DFT results

| compound | space group | system | theory | remark | result | experimental value |
|---|---|---|---|---|---|---|
| InGa$_{3}$Sb$_{4}$ | P$\bar{4}$m2, no. 115 | - | PBEsol | without LO-TO splitting | maximum zone-center phonon frequency (no LO-TO splitting) 214 cm-1 | - |
| LiSnAs | R$\bar{3}$m, no. 166 | - | LAK | - | calculated VBM–CBM gap 0.00 eV | - |
| Al6AsN5 | P31m | - | r2SCAN | - | volume 11.9 A^3/atom | - |
| LaPtGe$_{3}$ | I4mm, no. 107 | - | LDA | - | density of states within about 0.2 eV of the Fermi energy 0.286 states/eV per atom | - |
| ZrSi$_{2}$ | Cmmm, no. 65 | - | HSE12s | - | calculated VBM–CBM gap 0.00 eV | ZrSi2 (Cmcm): band gap = 0 eV (metallic, no gap) |
| SnSi11 | Pmm2 | - | PET-OMAD-S (machine-learned potential) | - | Θ$_{D}$ (elastic) 475.9 K | - |
| CuMg$_{2}$AlTe$_{4}$ | I$\bar{4}$2m, no. 121 | - | r2SCAN | - | ρ 4.421 g/cm^3; mean nearest-neighbour (NN) spacing 2.666 Å; unit cell dimension a 6.230 Å; c-axis length 12.57 Å; mean Mg–neighbor distance (4 nearest neighbors) 2.781 Å | - |
| NbNi | P4/nmm, no. 129 | - | PET-OMat-S (machine-learned potential) | - | lowest ω$_{opt}$(Γ) (< 0 if imaginary) 147.7 cm-1 | - |
| W$_{4}$CuAgAl$_{6}$ | C2/m, no. 12 | - | r2SCAN | - | density of states within about 0.4 eV of the Fermi energy 0.478 states/eV per atom | - |
| LaYW$_{2}$N$_{6}$ | Amm2, no. 38 | - | PET-OMAD-S (machine-learned potential) | - | volume 14.3 A^3/atom | - |
| Ti$_{2}$AlC | R$\bar{3}$m, no. 166 | - | PBEsol | - | formation energy -0.72 eV atom⁻¹ | - |
| K$_{3}$AuI$_{2}$ | I4/mmm, no. 139 | - | HISS+SOC | - | effective mass of electrons 0.62 m_0 | - |
| InGa3N3Sb | P3m1 | - | PET-MAD-S 1.6 (machine-learned potential) | - | formation energy -0.18 eV atom⁻¹ | - |
| GeSiC$_{2}$ | P$\bar{4}$m2, no. 115 | -1.2% biaxial strain in the (001) plane | TM | - | volume 10.8 A^3/atom | - |
| Ta$_{2}$O$_{5}$ | C2/m, no. 12 | +1% biaxial strain in the (100) plane | r2SCAN+D3(BJ)-ATM+SOC | - | volume 17.2 A^3/atom | unstrained Ta2O5 (Pmmm): volume = 12.73 Å³/atom (diffraction) |
| Ta$_{2}$Ni$_{4}$Al$_{5}$Ge | I4/mmm, no. 139 | - | SevenNet-0 (machine-learned potential) | - | bulk modulus B$_{0}$ 193 GPa | - |
| Au$_{2}$ZnGeTe$_{4}$ | I$\bar{4}$, no. 82 | on the lattice of Ag2ZnGeTe4 | HISS+SOC | doubtful: the gap is so narrow that the bands may be crossed or inverted | calculated minimum direct band gap 0.023 eV | - |
| Pd2AuAl3 | P4/mmm | - | PBEsol | - | ρ(300 K) 9.6 μΩ·cm | - |
| Cs$_{2}$PdO$_{2}$ | Cmc2$_{1}$, no. 36 | - | MACE-MPA-0 (machine-learned potential) | - | lowest ω$_{opt}$(Γ) (< 0 if imaginary) 10.93 cm-1 | - |
| Sr2SeTe | R3m | - | HSE06 | - | calculated minimum direct band gap 3.236 eV | - |
| Cs$_{2}$K$_{2}$Mg$_{4}$SbAs$_{3}$ | I4mm, no. 107 | -0.75% biaxial strain in the (001) plane | PET-OMAD-S (machine-learned potential) | without LO-TO splitting | maximum zone-center phonon frequency (no LO-TO splitting) 304 cm-1 | - |
| Al$_{2}$B$_{3}$N$_{4}$Sb | Imm2, no. 44 | - | TASK | - | density of states within about 0.2 eV of the Fermi energy 0.089 states/eV per atom | - |
| Mg3V2O8 | Cmce | +3.6% uniaxial strain along [001], other dimensions held | r2SCAN | - | mean nearest-neighbour (NN) spacing 1.801 Å; shortest Mg nearest-neighbour distance 2.031 Å; d$_{max}$ from Mg to its first coordination shell 2.164 Å | - |
| BaLaZn2Ga2 | P-3m1 | - | PBEsol | - | bulk modulus B$_{0}$ 48 GPa | - |
| SrC$_{2}$ | C2/c, no. 15 | on the lattice of BaC2 | rSCAN | - | calculated minimum direct band gap 3.325 eV | - |
| Ag$_{2}$Cu$_{2}$Al$_{5}$In$_{3}$ | Fmm2, no. 42 | - | vdW-DF2 | - | density of states within about 0.4 eV of the Fermi energy 0.375 states/eV per atom; enthalpy of mixing ΔH$_{mix}$ from the P4/mmm end members AgCuIn$_{4}$ and AgCuAl$_{4}$ 79.30 meV atom⁻¹ | - |
| GaAl$_{2}$B$_{2}$Sb$_{5}$ | R3m, no. 160 | - | HSE06 | - | calculated minimum direct band gap 0.175 eV | - |
| MoIr | P4/mmm, no. 123 | - | r2SCAN | - | volume 14.8 A^3/atom | MoIr (Pmma): volume = 14.64 Å³/atom (diffraction) |
| CdTiTeO$_{6}$ | P312, no. 149 | - | PBEsol | - | lowest ω$_{opt}$(Γ) (< 0 if imaginary) 78.99 cm-1; average high-frequency dielectric constant 5.001; static refractive index n(0) averaged over directions 2.236; signed birefringence (n$_{ε}$ − n$_{ω}$) -0.331 | - |
| Sn$_{3}$InO | Pm$\bar{3}$m, no. 221 | - | PBEsol | - | density of states within about 0.2 eV of the Fermi energy 0.394 states/eV per atom | - |
| Cu$_{4}$Sn$_{2}$S$_{2}$Te$_{3}$Se | P1, no. 1 | - | HSE06 | - | calculated VBM–CBM gap 0.53 eV | - |
| YSc$_{2}$In$_{3}$N$_{6}$ | P3m1, no. 156 | - | DSH | - | calculated minimum direct band gap 2.758 eV | - |